{"compound": "Ba2SrTi3O9", "space_group": "No. 164", "method": "rigid-ion Morse (force field)", "mean atomic volume [Å3/atom]": 12.6}
{"compound": "ordered CoGe0.25Si0.75", "space_group": "No. 146", "method": "GFN1-xTB (tight binding)", "mean atomic volume [Å3/atom]": 11.6}
{"compound": "MnO2", "space_group": "No. 227", "system": "-0.75% biaxial strain in the (001) plane", "method": "CHGNet 0.3.0+D3(BJ) (machine-learned potential)", "mean atomic volume [Å3/atom]": 11.4, "measured": "unstrained MnO2 (P42/mnm): volume 9.21 Å³/atom (diffraction)"}
{"compound": "Er2Ni21B6", "space_group": "No. 225", "method": "DFT (PBE)", "mean atomic volume [Å3/atom]": 10.4}
{"compound": "NaBaNbBiO6", "space_group": "No. 216", "system": "at 4 GPa", "method": "DFT (PBE)", "mean atomic volume [Å3/atom]": 14.8}
{"compound": "Pb6SeTe5", "space_group": "No. 164", "system": "+1% uniaxial strain along [11-20]", "method": "SevenNet-l3i5 (machine-learned potential)", "mean atomic volume [Å3/atom]": 34.6}
{"compound": "LuNi2B2C", "space_group": "No. 139", "method": "CHGNet 0.3.0 (machine-learned potential)", "mean atomic volume [Å3/atom]": 10.4}
{"compound": "Cd4SnS3Te2", "space_group": "No. 107", "method": "PET-OMat-S (machine-learned potential)", "mean atomic volume [Å3/atom]": 25.3}
{"compound": "PtGeSeTe", "space_group": "P4/mmm", "method": "PET-OMat-S (machine-learned potential)", "mean atomic volume [Å3/atom]": 21.7}
{"compound": "TiSiO4", "space_group": "No. 65", "method": "vdW-DF-cx", "mean atomic volume [Å3/atom]": 9.2}
{"compound": "PbGe", "space_group": "No. 186", "system": "+1.5% biaxial strain in the (11-20) plane", "method": "PET-OMAD-S (machine-learned potential)", "mean atomic volume [Å3/atom]": 32.3}
{"compound": "Li4MoCo3P4", "space_group": "No. 38", "method": "MACE-MPA-0 (machine-learned potential)", "mean atomic volume [Å3/atom]": 14.1}
{"compound": "AgZn2GaO4", "space_group": "No. 10", "system": "at 4 GPa", "method": "PET-OMat-S (machine-learned potential)", "mean atomic volume [Å3/atom]": 11.5}
{"compound": "MgCl2", "space_group": "No. 194", "method": "DFT (PBEsol)", "mean atomic volume [Å3/atom]": 25.6, "measured": "MgCl2 (P-3m1): volume 22.68 Å³/atom (diffraction)"}
{"compound": "Ru3Mo2NiCu2", "space_group": "No. 21", "method": "DFT (PBEsol)", "mean atomic volume [Å3/atom]": 13.0}
{"compound": "Zr2Ti2NbN5", "space_group": "No. 71", "system": "+3% biaxial strain in the (100) plane", "method": "vdW-DF-cx", "mean atomic volume [Å3/atom]": 11.2}
{"compound": "MoSi", "space_group": "No. 65", "method": "revPBE", "mean atomic volume [Å3/atom]": 14.6}
{"compound": "OsRhAl2", "space_group": "No. 225", "method": "DFT (PBE)", "mean atomic volume [Å3/atom]": 13.7}
{"compound": "Sc2BiAlO6", "space_group": "No. 187", "method": "DFT (r2SCAN)", "mean atomic volume [Å3/atom]": 12.9}
{"compound": "SnZnSSe", "space_group": "P4/mmm", "method": "DFT (LDA)", "mean atomic volume [Å3/atom]": 20.6}
{"compound": "CaPbSn2O6", "space_group": "Amm2", "method": "DFT (PBE)", "mean atomic volume [Å3/atom]": 13.9}
{"compound": "hexagonal BaTiO3", "space_group": "No. 194", "system": "+2% uniaxial strain along [1-100]", "method": "DFT (PBE)", "mean atomic volume [Å3/atom]": 13.6, "measured": "unstrained BaTiO3 (P63/mmc): volume 13.21 Å³/atom (296 K, diffraction)"}
{"compound": "ordered Si0.5Ge0.5", "space_group": "No. 11", "system": "-1% biaxial strain in the (001) plane", "method": "DFT (PBE)", "mean atomic volume [Å3/atom]": 21.7}
{"compound": "Pb8S7Se", "space_group": "P2/m", "system": "+0.75% biaxial strain in the (001) plane", "method": "MACE-MPA-0 (machine-learned potential)", "mean atomic volume [Å3/atom]": 27.8}
{"compound": "BaPbF4", "space_group": "No. 129", "method": "SevenNet-0+D3(BJ) (machine-learned potential)", "mean atomic volume [Å3/atom]": 17.7}
{"compound": "SmNi2Zn2", "space_group": "No. 129", "method": "DFT (PBE)", "mean atomic volume [Å3/atom]": 16.5}
{"compound": "Fe4GeSi3", "space_group": "R3", "system": "-1% biaxial strain in the (0001) plane", "method": "MACE-MPA-0 (machine-learned potential)", "mean atomic volume [Å3/atom]": 11.1}
{"compound": "t-ZrO2", "method": "DFT (r2SCAN)", "mean atomic volume [Å3/atom]": 11.3, "measured": "volume 11.16 Å³/atom (diffraction)"}
{"compound": "AlNbO4", "space_group": "No. 14", "system": "at 6 GPa", "method": "MACE-MPA-0 (machine-learned potential)", "mean atomic volume [Å3/atom]": 9.4}
{"compound": "AuCuIn8", "space_group": "No. 21", "system": "-1.5% biaxial strain in the (001) plane", "method": "PET-OMat-S (machine-learned potential)", "mean atomic volume [Å3/atom]": 24.8}
{"compound": "2H-WS2", "space_group": "P63/mmc", "system": "+1.5% biaxial strain in the (0001) plane", "method": "rVV10", "mean atomic volume [Å3/atom]": 19.0, "measured": "unstrained WS2 (P63/mmc): volume 17.68 Å³/atom (diffraction)"}
{"compound": "Y2ZrN2S2", "space_group": "No. 187", "method": "DFT (PBE)", "mean atomic volume [Å3/atom]": 18.9}